Calculated properties

| Formula | Symmetry | System | Method | Remark | Result | observed |
|---|---|---|---|---|---|---|
| Ti4HfC2N3 | R3m, #160 | niobium substituting for titanium (site 3 of 4), 1/16 substitution | hybrid DFT (HSE06) | - | density of states within about 0.4 eV of the Fermi level 0.270 states/eV per atom | - |
| UCs2I6 | Fm-3m, #225 | - | hybrid DFT (HSE06) | - | largest spin moment on one atom 2.066 μB | - |
| AgPd2Hf | P4/mmm, #123 | zirconium substituting for hafnium, 1/8 substitution | r2SCAN+SOC | doubtful: it includes the strain energy of another functional's geometry | substitution energy 0.12 eV | - |
| IrFeV6 | Pm-3, #200 | - | DFT (r2SCAN) | - | density of states within about 0.4 eV of the Fermi level 0.712 states/eV per atom; shear modulus (Hill average) 120.4 GPa; Young's modulus (Hill average) 310.2 GPa; elastic constant C11 464.1 GPa; elastic constant C12 133.8 GPa; elastic constant C44 97.31 GPa | - |
| barium magnesium fluoride | Cmc21, #36 | chlorine substituting for fluorine (site 3 of 4), doped with 6.25% chlorine | hybrid DFT (HSE06) | - | calculated widest gap near the Fermi level 7.807 eV; calculated gap between filled and empty levels 7.807 eV | undoped BaMgF4 (Cmc21): optical gap = 9.5 eV (absorption onset from transmission and excitation spectra) |
| rock-salt titanium nitride | - | - | DFT (LDA) | - | density of states within about 0.4 eV of the Fermi level 0.395 states/eV per atom | - |
| (010) SnZnPSb surface | Cc, #9 | 4.2 Å thick film | vdW-DF-C09 | - | electron affinity 4.18 eV | - |
| Cu2Li2TeO6 | C2/m, #12 | mercury substituting for lithium, 1/8 substitution | DFT-PBEsol | doubtful | largest spin moment on one atom 0.513 μB | - |
| PdPtZr6 | I4/mmm, #139 | - | DFT-PBEsol | - | energy of formation -0.47 eV per atom | - |
| (010) fergusonite gadolinium niobate surface | - | 5.5 Å thick film | DFT (r2SCAN) | - | ionization potential 7.30 eV | - |
| Pd7GaAs2 | I4/mmm | - | MACE-MPA-0 (machine-learned potential) | - | lowest optical phonon at the zone centre (negative if imaginary) 64.80 cm⁻¹ | - |
| Al2Sc3YN6 | P2/m, #10 | neutral vacancy on the aluminum sublattice, cell size N_atoms = 24 | DFT-PBEsol | - | calculated widest gap near the Fermi level 0.628 eV; calculated gap between filled and empty levels 0.000 eV | - |
| Mo5Nb4 | I4/mmm, #139 | hafnium substituting for niobium, 1/12 substitution | DFT-PBEsol | - | density of states within about 0.4 eV of the Fermi level 0.622 states/eV per atom | - |
| (100) Pd7Ti3 surface | C2/m, #12 | 20.6 Å thick film | r2SCAN+SOC | doubtful: it includes the strain energy of another functional's geometry | surface energy 1.99 J/m² | - |
| (110) CoRh surface | I41/amd, #141 | 7.7 Å thick film | hybrid DFT (HSE06) | - | calculated band gap 0.00 eV | - |
| Sc3Pd2In3 | P-62m | neutral Pd vacancy, 24-atom cell, from the pure elements | DFT-PBEsol | - | defect formation energy 2.09 eV | - |
| (10-11) Sn7In6 surface | R-3m, #166 | 10.9 Å thick film | TASK | doubtful: the cells may differ in a second way, such as a distortion that only some of them made, so their differences needn't come from the stated change | work function 3.72 eV | - |
| Ta2BaNaO6 | Cmmm, #65 | - | DFT (r2SCAN) | - | lattice constant a 8.037 Å; lattice constant b 8.037 Å; lattice constant c 4.033 Å | - |
| (100) Zn2Cd3SeTe4 surface | I-4m2, #119 | 8.8 Å thick film | DFT (r2SCAN) | - | surface energy 0.26 J/m² | - |
| Rh5Mg4Ge | P4/mmm, #123 | - | DFT (r2SCAN) | - | density of states within about 0.2 eV of the Fermi level 0.380 states/eV per atom | - |
| Co2YBGe | I4mm, #107 | - | r2SCAN+rVV10 | - | density of states within about 0.2 eV of the Fermi level 0.443 states/eV per atom | - |
| Al2In5As4Sb3 | Cm, #8 | gallium substituting for aluminum (next to 3 As and 1 Sb), 1/6 substitution | DFT (r2SCAN) | - | lattice constant a 7.575 Å; lattice constant b 4.373 Å; lattice constant c 25.19 Å; mean distance from the doped site to its 4 nearest neighbours 2.633 Å; change in volume per atom 0.050 % | - |
| Zn2Cd3MgTe3Se3 | Cm, #8 | - | DFT (r2SCAN) | - | hole mass (harmonic mean over directions) 0.331 m_e; energy of mixing from MgCd3Zn2Se6 and MgCd3Zn2Te6 in the Cm structure 14.88 meV/atom | - |
| Pd4As | P-421c, #114 | - | DFT-PBEsol | - | elastic constant C33 210.6 GPa; elastic constant C44 35.25 GPa; Poisson's ratio (Hill average) 0.396; longitudinal speed of sound in a polycrystal 4.593 km/s; transverse speed of sound in a polycrystal 1.903 km/s; elastic Debye temperature 259.4 K | - |